Calculated properties

crystal & space group & system & functional & V/N [Å³ per atom] & lab value \\
\hline
NiCo3Ir2 & C2/m & +2.4% axial strain in the [001] direction & SevenNet-0 (machine-learned potential) & 12 & - \\
NiAs-type VP & - & - & PET-OMat-S (machine-learned potential) & 13 & volume = 13.62 Å³/atom (diffraction) \\
VZnLa2O6 & P4/mmm & - & PBEsol & 12 & - \\
Cd5Hg3S7Se & R3m & - & PET-OMat-S (machine-learned potential) & 27 & - \\
AlB2-type ScB2 & - & -1% axial strain in the [1-100] direction & r²SCAN & 10 & unstrained ScB2 (P6/mmm): volume = 10.08 Å³/atom (diffraction) \\
Al3Cu & Pm-3m & - & PET-OMAD-S (machine-learned potential) & 15 & - \\
NbCrS4 & Cmmm & -2% axial strain in the [001] direction & PBEsol & 18 & - \\
ScLiF4 & R-3m & pressurized to 7.5 GPa & PET-OMat-S (machine-learned potential) & 10 & - \\
NiRuSi4 & R-3m & - & MACE-MPA-0 (machine-learned potential) & 14 & - \\
ordered Sc0.5In0.5N & Cmmm & - & PBEsol & 12 & - \\
PtBaGe & P-6m2 & - & PBE & 27 & PtBaGe (P213): volume = 25.59 Å³/atom (diffraction) \\
B1 InN & - & pressurized to 12 GPa & PBE & 12 & InN (P63mc) at ambient pressure: volume = 15.39 Å³/atom (diffraction) \\
Co7Fe & P-6m2 & ε_biax = -0.8% in the (0001) plane & SevenNet-l3i5 (machine-learned potential) & 11 & - \\
AlCl3 & R-3c & - & PBE & 21 & AlCl3 (C2/m): volume = 22.09 Å³/atom (diffraction) \\
wurtzite CdTe & P63mc & -1% uniaxial strain along [1-100] & LDA & 33 & unstrained CdTe (F-43m): volume = 34.01 Å³/atom (diffraction) \\
Mg2Pb2Li2O5 & P-3m1 & - & SCAN & 12 & - \\
Ba2ZrSnO6 & Fm-3m & at 6 GPa & rVV10 & 14 & - \\
AgIrO3 & Fd-3m & - & MACE-MPA-0 (machine-learned potential) & 13 & - \\
CuLaSrO4 & Cmmm & - & PBEsol & 13 & - \\
Zn6AgAu & R-3m & pressurized to 2.5 GPa & PBE & 15 & - \\
ordered Mg0.5Zn0.5O & P4/mmm & - & PET-OMat-S (machine-learned potential) & 10 & - \\
ordered CoGe0.25Si0.75 & R3 & ε_biax = +0.75% in the (0001) plane & GFN1-xTB (tight binding) & 12 & - \\
AlH3 & R-3c & - & r²SCAN & 8 & AlH3 (Pnnm): volume = 9.52 Å³/atom (293 K, diffraction) \\
B6AlSb7 & Cm & +2.4% uniaxial strain along [100] & PET-OMAD-S+D3(BJ) (machine-learned potential) & 19 & - \\